KH (potassium hydride) (No. 225); GW (G₀W₀@PBE); calculated lowest direct bandgap 6.121 eV
Pb2ZrTiO6 (PZT 50/50) (No. 25), (010)-plane biaxial strain: +2%, cell clamped out of plane; DFT (r2SCAN); calculated lowest direct bandgap 2.760 eV
KLaSn2O6 (Fm-3m); DFT (r2SCAN); calculated lowest direct bandgap 2.295 eV
HfSiC2 (R3m), +2% biaxial strain in the (0001) plane, other dimensions held; rev-vdW-DF2; calculated lowest direct bandgap 1.345 eV
B3 zinc oxide; hybrid DFT (HSE06); calculated lowest direct bandgap 2.291 eV [experimental value: band gap 3.27 eV (zinc blende)]
ordered Sc0.5In0.5N (No. 166), biaxial ε_∥ = -1.6%, (0001) plane; DFT (PBE); calculated lowest direct bandgap 2.680 eV
ordered Mg0.5Zn0.5O (No. 156), biaxial ε_∥ = -0.75%, (0001) plane; HSE06@PBE; calculated lowest direct bandgap 3.593 eV [experimental value: Mg0.5Zn0.5O (alloy, P63mc): band gap 4.5 eV (film)]
InAl2As3 (No. 156), biaxial ε_∥ = -3%, (0001) plane; PBEsol0; calculated lowest direct bandgap 2.148 eV
YGa2AlAs4 (Pm); HSE06@PBE; calculated lowest direct bandgap 0.944 eV
NaLiMg2F6 (No. 38); HSE06@PBE; calculated lowest direct bandgap 9.437 eV
AlIn3P4 (P-43m); DFT-LDA; calculated lowest direct bandgap 1.246 eV [experimental value: AlIn3P4 (alloy, P63mc): band gap 2.05 eV (nanostructure, 300 K, cathodoluminescence)]
SrHI (strontium hydride iodide) (No. 129); PBE+D3(BJ); calculated lowest direct bandgap 3.154 eV